cubic zirconia (Fm3̄m, cubic) (keeping the CeO₂ lattice) was studied in PBEsol (remark: without LO-TO splitting), where its top zone-centre optical mode equals 412 cm⁻¹. When unstrained ZrO2 (monoclinic, P21/c) is measured, the highest zone-centre phonon is 757 cm⁻¹ (highest Raman-active mode, Raman spectroscopy).
Within SevenNet-0 (machine-learned potential), monoclinic In₅AlN₃As₃ (Cm, monoclinic) (remark: without LO-TO splitting) is found to have a top zone-centre optical mode of 554 cm⁻¹.
tetragonal ordered InP₀.₅As₀.₅ (P4̄m2, tetragonal) (+2.25% [001] uniaxial strain) was studied in LDA (remark: without LO-TO splitting), where its top zone-centre optical mode equals 301 cm⁻¹.
tetragonal zinc selenide (P4/nmm, tetragonal) (under biaxial strain of -3% in the (001) plane) was studied in PBEsol+D3(BJ)-ATM (remark: without LO-TO splitting), where its top zone-centre optical mode equals 261 cm⁻¹. As measured, unstrained ZnSe (zinc blende, F-43m) has a highest zone-centre phonon of 205 cm⁻¹ (powder, 300 K, Raman scattering).
orthorhombic calcium chloride (Pnnm, orthorhombic) was studied in LDA (remark: without LO-TO splitting), where its top zone-centre optical mode equals 259 cm⁻¹.
monoclinic Zr₄GeP₇ (Pm, monoclinic) was studied in PET-MAD-S 1.6 (machine-learned potential) (remark: without LO-TO splitting), where its top zone-centre optical mode equals 385 cm⁻¹.
cubic ordered Al₀.₇₅Ga₀.₂₅N (Pm3̄m, cubic) (under 12 GPa pressure) was studied in PET-OMat-S (machine-learned potential) (remark: without LO-TO splitting), where its top zone-centre optical mode equals 707 cm⁻¹.
Within SevenNet-0 (machine-learned potential), orthorhombic YHf₂Zr (Pmm2, orthorhombic) (remark: without LO-TO splitting) is found to have a top zone-centre optical mode of 125 cm⁻¹.